Benchmark for Ba2PdO2F2 (I4/mmm)

Lattice constant a
- calculated, r²SCAN: 4.158 Å
- expt.: 4.14 Å (powder X-ray diffraction)
- expt.: 4.14 Å (diffraction)

Volume
- calculated, PBEsol: 17.01 Å³/atom
- calculated, r²SCAN: 17.32 Å³/atom
- calculated, PBE: 17.77 Å³/atom
- calculated, SevenNet-l3i5 (machine-learned potential): 18.08 Å³/atom
- expt.: 17.19 Å³/atom (diffraction)

Lattice constant c
- calculated, r²SCAN: 14.02 Å
- expt.: 14.046 Å (powder X-ray diffraction)
- expt.: 14.046 Å (diffraction)